First-principles data

Compound	Space group	System	experiment	Method	Remark	Result
EuAgSeF	P4/nmm, tetragonal	-	-	r²SCAN	-	spin polarisation near the Fermi level 99.10 %; maximum local spin moment 6.537 μB
rock-salt NiO	-	-	shear modulus = 90.8 GPa (at 298 K, from the elastic constants), Young's modulus = 231.9 GPa (single crystal, 298 K), Poisson's ratio = 0.28 (single crystal, 298 K)	rev-vdW-DF2	-	spin polarisation near the Fermi level -17.23 %; Voigt–Reuss–Hill shear modulus 50.57 GPa; modulus of elasticity (Hill average) 137.9 GPa; Poisson's ratio (Voigt–Reuss–Hill average) 0.364
TaNi₇	Fm3̄m, cubic	+3% strain along [110], no Poisson relaxation	-	PBEsol	doubtful	spin polarisation near the Fermi level -28.43 %; maximum local spin moment 0.392 μB
MnSiN₂	P6₃/mmc, hexagonal	at the lattice parameters of MnCN₂	-	HSE06	doubtful	spin polarisation near the Fermi level 25.21 %